First-principles data

| Crystal | Space group | System | Theory | Volume [Å3/atom] | measured |
|---|---|---|---|---|---|
| ordered Mg2.5Zn0.5N2 | Pmmn | - | r²SCANh | 12 | - |
| Ge3Te4 | R-3m | - | r2SCAN meta-GGA | 28 | - |
| Sn3CuK | I4mm | non-spin-polarized | r²SCAN+rVV10 | 26 | - |
| TlIn11P12F72 | P-3m1 | - | r2SCAN meta-GGA | 15 | - |
| Tl | P63/mmc | - | r²SCAN+rVV10 | 29 | volume = 28.04 Å³/atom (5 K, diffraction) |
| NiZr3P2 | Pnma | - | r2SCAN meta-GGA | 17 | - |
| PdCo14 | P42/mnm | - | r2SCAN meta-GGA | 11 | - |
| FeTcTi2 | Fm-3m | - | r2SCAN meta-GGA | 14 | - |
| ScFeLi2O4 | I-4m2 | - | r²SCAN+U | 10 | - |
| Ti20ZrPt3Ba24O72 | P3m1 | - | r2SCAN meta-GGA | 13 | - |
| C15 Fe2Lu | Fd-3m | - | r2SCAN meta-GGA | 16 | - |
| Zr2AsTe2 | R-3m | - | DFT-LDA | 24 | - |
| Ca3Ti2O7 | I4/mmm | - | r²SCAN+rVV10 | 12 | - |
| BaC4O4 | I4/mcm | - | r2SCAN meta-GGA | 14 | volume = 13.94 Å³/atom (diffraction) |
| Au3PbO6 | C2/m | - | r2SCAN meta-GGA | 15 | - |
| Sn23Rh36Y | R3 | - | r2SCAN meta-GGA | 18 | - |
| BiAlO3 | R3m | - | r2SCAN meta-GGA | 11 | - |
| Sn3Te2Se | P-3m1 | - | r²SCAN+rVV10 | 30 | - |
| Bi8S3 | R-3m | - | r²SCAN+rVV10 | 31 | - |
| TiTa2C3 | P-3m1 | - | r2SCAN meta-GGA | 11 | - |
| NaYI4 | P2/c | - | r2SCAN meta-GGA | 42 | - |
| MgScAlO4 | P21/m | - | r2SCAN meta-GGA | 11 | - |
| BeAg2GeS4 | I-4 | - | r²SCANh | 20 | - |
| Bi2Pb3Te2Se4 | R-3m | - | r²SCAN+rVV10 | 31 | - |
| Pd3Se2 | R32 | - | r²SCAN+rVV10 | 19 | - |
| V2TaC2 | R3m | non-spin-polarized | r2SCAN meta-GGA | 11 | - |
| Al3FeMn2 | P4/mmm | - | r2SCAN meta-GGA | 13 | - |
| SmOI | P4/nmm | - | r²SCAN+rVV10 | 25 | - |
| A15 Mo3Os | Pm-3n | - | r²SCAN+rVV10 | 15 | volume = 15.33 Å³/atom (diffraction) |
| ordered Ba0.5Sr0.5TiO3 | P4/mmm | - | r²SCAN+rVV10 | 12 | - |
| Fe4NbTi | P-3m1 | - | r2SCAN meta-GGA | 14 | - |
| Cd2SeS | P-4m2 | - | r2SCAN meta-GGA | 27 | - |